Computed values

orthorhombic O₃SrZr (Pnma), uniaxial strain ε = -3% along [010]; PET-OMat-S+D3(BJ) (machine-learned potential); mean atomic volume 13.7 Å^3/atom; vs experimental value: unstrained O3SrZr (Pnma): volume = 13.79 Å³/atom (diffraction)
rhombohedral PbSe₂Sn (R3̄m); DFT (PBEsol); mean atomic volume 27.4 Å^3/atom
SiGe (Pmm2); r2SCAN meta-GGA; mean atomic volume 21.4 Å^3/atom
hexagonal AsCdClZn (P6̄m2); DFT (PBEsol); mean atomic volume 24.3 Å^3/atom
tetragonal Bi₂O₂Te (I4/mmm); SevenNet-l3i5 (machine-learned potential); mean atomic volume 20.8 Å^3/atom
B2 AuMn; DFT (PBEsol) (remark: not the ground state); mean atomic volume 15.9 Å^3/atom
NaInO2 (R-3m); PET-OMat-S (machine-learned potential); mean atomic volume 15.8 Å^3/atom
La2NiO4 (I4/mmm); DFT (PBEsol); mean atomic volume 13.8 Å^3/atom; vs experimental value: volume = 13.61 Å³/atom (diffraction)